First-principles data

PET-OMat-S (machine-learned potential) predicts that cuprite (cuprous oxide) ((001)-plane biaxial strain: -0.75%) (remark: without LO-TO splitting) has a top zone-centre optical mode of 621 cm⁻¹. In experiments on unstrained Cu2O (cuprite, Pn-3m), the highest zone-centre phonon is 605 cm⁻¹ (single crystal, infrared reflectance with Kramers-Kronig transformation).
rigid-ion Morse (force field) predicts that Ba₂SnTiO₆ [No. 225] ((001)-plane biaxial strain: +2%) (remark: without LO-TO splitting) has a top zone-centre optical mode of 779 cm⁻¹.